DFT results

GaAl2B2N5 [Imm2] by r2SCAN (remark: without LO-TO splitting) => maximum zone-center phonon frequency (no LO-TO splitting) 1000 cm^-1
rhombohedral PbSe5Sn4 [No. 166] by r2SCAN (remark: without LO-TO splitting) => maximum zone-center phonon frequency (no LO-TO splitting) 158 cm^-1
tetragonal NbW [No. 129] by PBEsol (remark: without LO-TO splitting) => maximum zone-center phonon frequency (no LO-TO splitting) 258 cm^-1
Ca3Zn3BiAs2H3 [R3], on the lattice of Ca3Zn3BiSb2H3 by r2SCAN (remark: without LO-TO splitting) => maximum zone-center phonon frequency (no LO-TO splitting) 1326 cm^-1
orthorhombic Rh5Ti [No. 65] by r2SCAN (remark: without LO-TO splitting) => maximum zone-center phonon frequency (no LO-TO splitting) 257 cm^-1
Ga2Al3P3Sb2 [R3m] by PET-OMAD-S (machine-learned potential) (remark: without LO-TO splitting) => maximum zone-center phonon frequency (no LO-TO splitting) 429 cm^-1
HgMgSe2 [P3m1] by PET-OMAD-S (machine-learned potential) (remark: without LO-TO splitting) => maximum zone-center phonon frequency (no LO-TO splitting) 283 cm^-1
cubic C3GeSi4 [No. 215], +1.6% biaxial strain in the (001) plane, other dimensions held by PBEsol (remark: without LO-TO splitting) => maximum zone-center phonon frequency (no LO-TO splitting) 630 cm^-1
orthorhombic N2NbRu [No. 26] by SevenNet-0 (machine-learned potential) (remark: without LO-TO splitting) => maximum zone-center phonon frequency (no LO-TO splitting) 666 cm^-1
hexagonal CaGa3Zn2 [No. 191] by HSE06 (remark: without LO-TO splitting) => maximum zone-center phonon frequency (no LO-TO splitting) 218 cm^-1
tetragonal As4Cd2GeSi [No. 82], at 6 GPa by PBEsol (remark: without LO-TO splitting) => maximum zone-center phonon frequency (no LO-TO splitting) 412 cm^-1
trigonal C2GeMo [No. 156] by PBEsol (remark: without LO-TO splitting) => maximum zone-center phonon frequency (no LO-TO splitting) 710 cm^-1
rhombohedral F6FeV [No. 148], -1% biaxial strain in the (0001) plane by PBEsol (remark: without LO-TO splitting) => maximum zone-center phonon frequency (no LO-TO splitting) 559 cm^-1
pyrochlore In2O7Si2 by PBEsol (remark: without LO-TO splitting) => maximum zone-center phonon frequency (no LO-TO splitting) 819 cm^-1 [observed: In2O7Si2 (C2/m): highest zone-centre phonon = 1175 cm⁻¹ (infrared spectroscopy)]
CaO, +3% uniaxial strain along [110], other dimensions held by rigid-ion Morse (force field) (remark: without LO-TO splitting) => maximum zone-center phonon frequency (no LO-TO splitting) 395 cm^-1 [observed: unstrained CaO (Fm-3m): highest zone-centre phonon = 295 cm⁻¹ (infrared dielectric response)]
orthorhombic CaMgO2 [No. 59] by PET-OMAD-S (machine-learned potential) (remark: without LO-TO splitting) => maximum zone-center phonon frequency (no LO-TO splitting) 527 cm^-1